Simulation summary

DFT-HSE06 predicts that OsAs$_{4}$ [C222$_{1}$] has a calculated smallest direct gap of 1.391 eV.
B3LYP gives ZrBaAs$_{2}$O$_{8}$ [P$\bar{3}$] a calculated smallest direct gap of 6.252 eV.
rev-vdW-DF2 predicts that BiTlS$_{2}$ [R$\bar{3}$m] (P = 0.5 GPa) has a calculated smallest direct gap of 0.335 eV. When BiTlS2 (R-3m) at ambient pressure is measured, the band gap is 0.4 eV.
DD-PBE0 predicts that Ra$_{4}$SbP$_{3}$H$_{4}$ [R3m] has a calculated smallest direct gap of 1.644 eV.
GLLB-SC gives Al$_{2}$GaP$_{3}$ [P3m1] (P = 1.5 GPa) a calculated smallest direct gap of 3.334 eV.
DFT-HSE06 predicts that In3VO4 [Imm2] has a calculated smallest direct gap of 1.777 eV and a hole mass (harmonic mean over directions) of 0.360 m_e.
DFT-HSE06 predicts that ordered CdS$_{0.2}$Se$_{0.2}$Te$_{0.6}$ [R3m] has a calculated smallest direct gap of 0.985 eV.
HSE12s predicts that Al$_{5}$InP$_{4}$As$_{2}$ [P3m1] (same cell size and shape as InAl$_{5}$P$_{4}$Sb$_{2}$) has a calculated smallest direct gap of 1.616 eV.
DFT-HSE06 gives SnIrScMg [F$\bar{4}$3m] a calculated smallest direct gap of 1.462 eV.
MS2 gives B$_{4}$PAsSb$_{2}$ [Amm2] (biaxially strained by +1.5% in the (010) plane) a calculated smallest direct gap of 0.958 eV.
evGW@r²SCAN gives HfBaAs$_{2}$O$_{8}$ [C2/m] a calculated smallest direct gap of 7.798 eV.
DFT-HSE06 predicts that Ge3As4 [P-43m] (on the lattice of Sn3As4) has a calculated smallest direct gap of 0.361 eV.
DFT-r2SCAN predicts that AlAuS$_{2}$ [P3m1] (same cell size and shape as AgAlS$_{2}$) has a calculated smallest direct gap of 1.823 eV.
DFT-HSE06 predicts that AlCdCuSe$_{3}$ [Cm] (same cell size and shape as CuCdAlS$_{3}$) has a calculated smallest direct gap of 1.960 eV.
DFT-HSE06 predicts that TiCs$_{2}$Cl$_{6}$ [P$\bar{3}$m1] has a calculated smallest direct gap of 3.564 eV.
HISS+SOC predicts that PbCdK$_{2}$O$_{4}$ [P2/m] has a calculated smallest direct gap of 3.336 eV, a hole mass (harmonic mean over directions) of 1.469 m_e, a shear modulus (Hill average) of 45.44 GPa, a Young's modulus (Hill average) of 117.1 GPa, a Poisson's ratio (Hill average) of 0.289 and a longitudinal speed of sound in a polycrystal of 4.900 km/s.
DFT (LDA) predicts that Cs2GeP2 [Ibam] (-3.6% biaxial strain in the (100) plane, other dimensions held) has a calculated smallest direct gap of 1.279 eV.
DFT-HSE06 gives GaSb [R-3m] a calculated smallest direct gap of 0.716 eV. Experimentally, GaSb (cubic, F-43m) has a band gap of 0.7 eV (300 K).
HISS predicts that AlKSiO$_{4}$ [I$\bar{4}$] (biaxially strained by +3.6% in the (110) plane) has a calculated smallest direct gap of 7.025 eV.
r²SCAN0 gives TiF$_{4}$ [Fdd2] a calculated smallest direct gap of 7.867 eV.
r²SCAN+rVV10 gives CdPb$_{3}$Se$_{2}$Te$_{2}$ [R$\bar{3}$m] a calculated smallest direct gap of 1.031 eV.
DFT-HSE06 gives KGeAs [P6$_{3}$mc] (same cell size and shape as KGeP) a calculated smallest direct gap of 1.641 eV.
HLE16 gives PtSnTiS$_{6}$ [R3] (biaxially strained by -2.4% in the (0001) plane) a calculated smallest direct gap of 1.091 eV.
DFT-PBEsol gives NaBiTi2O6 [P4mm] a calculated smallest direct gap of 2.394 eV. Experimentally, Na0.5Bi0.5TiO3 (alloy, R3c) has an optical gap of 3.03 eV (ceramic, direct-gap Tauc plot, UV-visible Tauc plot).
DFT-HSE06 gives SnBr$_{2}$ [C2/m] (P = 8 GPa) a calculated smallest direct gap of 2.020 eV. Measurements on SnBr2 (Pnma) at ambient pressure find a band gap of 3.4 eV (powder, 300 K, diffuse reflectance).
DD-RSH-CAM predicts that MgHgSe2 [R-3m] has a calculated smallest direct gap of 2.444 eV.
HISS predicts that mazorite (Ba$_{3}$P$_{2}$O$_{8}$) (+2.25% shear, axes [1$\bar{1}$00] and [11$\bar{2}$0]) has a calculated smallest direct gap of 7.922 eV.
DFT-PBEsol gives TiSi2C3 [P3m1] (at 20 GPa) a calculated smallest direct gap of 1.208 eV.
GW (G₀W₀@PBEsol) predicts that LiKSe [P4/nmm] (P = 4.5 GPa) has a calculated smallest direct gap of 4.846 eV.
DD-r²SCANH gives V$_{2}$MgBa$_{2}$O$_{8}$ [R$\bar{3}$m] a calculated smallest direct gap of 6.748 eV.
DFT-HSE06 predicts that ZnInGaSe3Te [P1] has a calculated smallest direct gap of 1.946 eV.
DFT-HSE06 predicts that Bi$_{3}$O$_{4}$I [P4/mmm] has a calculated smallest direct gap of 2.613 eV.